Benchmark for tetradymite Bi2Te2S (R-3m)

Volume
- lab: 32.29 Å³/atom (diffraction)
- lab: 32.48 Å³/atom (diffraction)
- calculated, DFT (r2SCAN): 33.31 Å³/atom
- calculated, DFT-PBE: 34.23 Å³/atom

Band gap
- lab: 0.22 eV (polycrystal, from the Seebeck coefficient against temperature)
- calculated, hybrid DFT (HSE06): 1.00 eV
- calculated, DFT-PBE: 0.66 eV
- calculated, DFT (r2SCAN): 0.82 eV

Density
- lab: 7.5 g/cm³ (tetradymite, natural mineral)
- lab: 7.3 g/cm³ (tetradymite, natural mineral)
- lab: 7550 kg/m³, or 7.55 g/cm³ (tetradymite)
- lab: 7.237 g/cm³ (tetradymite, natural mineral)
- calculated, DFT-PBE: 6.84 g/cm³
- calculated, DFT (r2SCAN): 7.03 g/cm³